First-principles data

Compound & Space group & Case & lab value & Theory & Remark & Result \\
\hline
InAl$_2$C & R$\bar{3}$m & - & - & r²SCAN & - & average DOS within approximately ±0.2 eV of the Fermi level 0.112 states/eV per atom \\
Ta$_2$MoSe$_4$Te$_2$ & P3m1 & +4.5% biaxial strain in (0001), no Poisson relaxation & - & rVV10 & - & average DOS within approximately ±0.2 eV of the Fermi level 0.781 states/eV per atom; strain energy E$_s$ 48.68 meV/atom; half-trace of the in-plane stress tensor (compression negative) 6.318 GPa \\
RuSn$_8$ & P$\bar{6}$2m & - & - & r2SCAN+rVV10 & - & average DOS within approximately ±0.2 eV of the Fermi level 0.546 states/eV per atom \\
SiTe$_2$ (silicon ditelluride) & I4/mcm & 1.5 GPa & - & GGA-PBEsol & - & average DOS within approximately ±0.2 eV of the Fermi level 0.501 states/eV per atom \\
Ag$_8$Ge & I4/mmm & in the unit cell of Pd$_8$Ge & - & r2SCAN+rVV10 & - & average DOS within approximately ±0.2 eV of the Fermi level 0.221 states/eV per atom \\
TiSe$_3$ (titanium triselenide) & Cmcm & in the unit cell of TiS$_3$ & - & rev-vdW-DF2 & - & average DOS within approximately ±0.2 eV of the Fermi level 0.280 states/eV per atom \\
BaLaTi$_2$O$_5$ & P4/mmm & - & - & GGA-PBEsol & - & average DOS within approximately ±0.2 eV of the Fermi level 0.372 states/eV per atom; shear modulus (VRH average) 89.27 GPa; Hill-averaged Young's modulus 226.4 GPa; C$_{11}$ 338.1 GPa; C$_{12}$ 132.1 GPa; C$_{13}$ 90.38 GPa \\
PdS$_2$ (palladium disulfide) & Pnnm & (100) in-plane biaxial strain of +2.4% & - & GGA-PBEsol & - & average DOS within approximately ±0.2 eV of the Fermi level 0.573 states/eV per atom; strain energy E$_s$ 8.024 meV/atom; half-trace of the in-plane stress tensor (compression negative) 3.029 GPa \\
TiAu$_2$ & I4/mmm & (110) in-plane biaxial strain of +0.75% & - & AM05 & doubtful: the smearing may have much effect on the result & average DOS within approximately ±0.2 eV of the Fermi level 0.712 states/eV per atom; near-E$_F$ spin polarization 19.09 %; maximum site-projected spin moment 0.190 μB \\
ordered Sr$_{0.2}$Ca$_{0.8}$Ag & P4/mmm & (001) in-plane biaxial strain of -0.5% & - & HSE & - & average DOS within approximately ±0.2 eV of the Fermi level 0.609 states/eV per atom \\
Mn$_3$Sn & Fm$\bar{3}$m & - & Mn3Sn (hexagonal, AB-stacked breathing kagome, P63/mmc): ordered moment = 3 μB (for Mn, neutron diffraction) & DFT-LDA & not the ground state & average DOS within approximately ±0.2 eV of the Fermi level 1.347 states/eV per atom; ⟨v$_F$⟩ 2.411 10⁵ m/s; near-E$_F$ spin polarization -60.96 %; maximum site-projected spin moment 3.560 μB \\
ordered PuAs$_{0.75}$P$_{0.25}$ & Pm$\bar{3}$m & +1.5% biaxial strain in (001), no Poisson relaxation & - & optB86b-vdW+SOC & - & average DOS within approximately ±0.2 eV of the Fermi level 3.230 states/eV per atom; maximum site-projected spin moment 4.499 μB; largest orbital moment magnitude on any atom 2.947 μB \\
ScZrFeGe2 & C2/m & - & - & WC & - & average DOS within approximately ±0.2 eV of the Fermi level 0.716 states/eV per atom \\
Ba$_2$Li$_6$In & P$\bar{3}$m1 & - & - & r2SCAN+D3(BJ)-ATM & doubtful: the k-mesh, or the interpolation on it, may be too coarse & average DOS within approximately ±0.2 eV of the Fermi level 0.559 states/eV per atom \\
C$_3$Si$_7$ & Cm & (001) in-plane biaxial strain of +0.8% & - & GFN1-xTB (tight binding) & - & average DOS within approximately ±0.2 eV of the Fermi level 0.049 states/eV per atom; strain energy E$_s$ 1.438 meV/atom; half-trace of the in-plane stress tensor (compression negative) 2.004 GPa \\
TaMoAsP & Imm2 & - & - & DFT-LDA & - & average DOS within approximately ±0.2 eV of the Fermi level 0.404 states/eV per atom; ⟨v$_F$⟩ 4.554 10⁵ m/s \\
InPbSb & P6$_3$mc & (0001) in-plane biaxial strain of +3% & - & GGA-PBEsol & doubtful & average DOS within approximately ±0.2 eV of the Fermi level 0.448 states/eV per atom \\
Nb$_2$Co$_3$Al & P4/mmm & +4.5% biaxial strain in (110), no Poisson relaxation & - & optB86b-vdW & - & average DOS within approximately ±0.2 eV of the Fermi level 0.985 states/eV per atom \\
Ga$_2$B$_2$As$_3$Sb & P3m1 & - & - & AM05 & - & average DOS within approximately ±0.2 eV of the Fermi level 0.188 states/eV per atom \\
Zr$_3$IrCu$_2$Al$_3$ & P$\bar{6}$2m & 12 GPa & - & r²SCAN & - & average DOS within approximately ±0.2 eV of the Fermi level 0.700 states/eV per atom \\
La2MnIr3P4 & P-4m2 & - & - & SCAN+rVV10 & - & average DOS within approximately ±0.2 eV of the Fermi level 0.410 states/eV per atom \\
MAX-phase Ti$_2$AlN & - & - & - & AM05+SOC & - & average DOS within approximately ±0.2 eV of the Fermi level 0.463 states/eV per atom \\
SrPd5Ge2 & Immm & - & - & GGA-PBEsol & - & average DOS within approximately ±0.2 eV of the Fermi level 0.410 states/eV per atom \\
In$_2$BNAs$_2$ & Imm2 & - & - & GGA-PBEsol & - & average DOS within approximately ±0.2 eV of the Fermi level 0.239 states/eV per atom \\